{"formula": "TiMoN", "sg": "Imma", "xc": "MACE-MPA-0 (machine-learned potential)", "lowest Γ-point phonon frequency excluding acoustic modes (imaginary reported as negative) [cm-1]": 120.2}
{"formula": "InGa3Se3S", "sg": "P3m1", "case": "P substituting for Se (site 1 of 3), 1 in 12", "xc": "DFT (LDA)", "remark": "doubtful: the moment doesn't fit the electron count, so bands are partly filled on this k-mesh", "total spin moment ms of the cell [μ_B]": 0.556, "largest atomic spin magnetic moment [μ_B]": 0.058}
{"formula": "Y₂Pd₂Pb(100) surface", "sg": "P4/mbm, tetragonal", "case": "slab thickness = 11.6 Å", "xc": "DFT-r2SCAN", "electron work function [eV]": 3.05}
{"formula": "HfZrWN3", "sg": "Imm2", "xc": "DFT (LDA)", "remark": "doubtful: it includes the strain energy of another functional's geometry", "heat of formation [eV/atom]": -1.76}
{"formula": "ZnPS₃", "sg": "C2/m, monoclinic", "case": "point defect Cl_{S} (site 1 of 2), 1 in every 18 substituted", "measured": "undoped ZnPS3 (C2/m): band gap = 3.3 eV (optical absorption)", "xc": "HSEsol", "calculated width of the largest electronic gap close to EF [eV]": 1.091, "calculated energy of the lowest unoccupied state relative to the highest occupied state [eV]": 0.820, "largest atomic spin magnetic moment [μ_B]": 0.245}
{"formula": "B6N3AsP2", "sg": "Cm", "case": "Ge substituting for P (site 2 of 2), 1 in 4", "xc": "DFT-PBEsol", "cell length a [Å]": 15.42, "length of lattice vector b [Å]": 2.847, "c lattice constant [Å]": 4.882, "mean dopant–neighbour distance over the 4 closest atoms [Å]": 1.976, "relative change in volume per atom [%]": 1.044}
{"formula": "Cd₃Br₂Cl₄", "sg": "P-1, triclinic", "xc": "PBE+D3(BJ)", "compression modulus [GPa]": 19}
{"formula": "Si₂CGe(11-20) surface", "sg": "P3m1, trigonal", "case": "slab thickness = 5.2 Å", "xc": "DFT-PBEsol", "mean nearest-neighbour distance [Å]": 2.054, "film thickness t from the outermost nuclear positions [Å]": 4.656, "shortest interatomic distance [Å]": 1.792}
{"formula": "CdHgGa₂Al₂Te₈", "sg": "C2, monoclinic", "xc": "DFT-PBE", "electron effective mass [m_e]": 0.15}
{"formula": "InS", "sg": "P6₃/mmc, hexagonal", "case": "2D sheet, 1 ML", "xc": "revPBE+D3(BJ)", "conduction band minimum below the vacuum level [eV]": 4.41}
{"formula": "In₂AlGaP₂As₂", "sg": "Fmm2, orthorhombic", "xc": "PET-MAD-S 1.6+D3(BJ) (machine-learned potential)", "arithmetic mean of the Voigt and Reuss shear moduli [GPa]": 35.23, "Young's modulus (Voigt–Reuss–Hill average) [GPa]": 90.17, "mixing enthalpy with respect to Pmm2 InGaPAs and Pmm2 InAlPAs [meV/atom]": 0.525, "Poisson's ratio νH in the Hill approximation": 0.280, "calculated Vickers hardness (empirical relation) [GPa]": 5.319, "polycrystalline P-wave velocity [km/s]": 4.960}
{"formula": "LuInAsCl", "case": "sheet", "xc": "HSE06+D4", "remark": "doubtful", "conduction band minimum below the vacuum level [eV]": 2.75}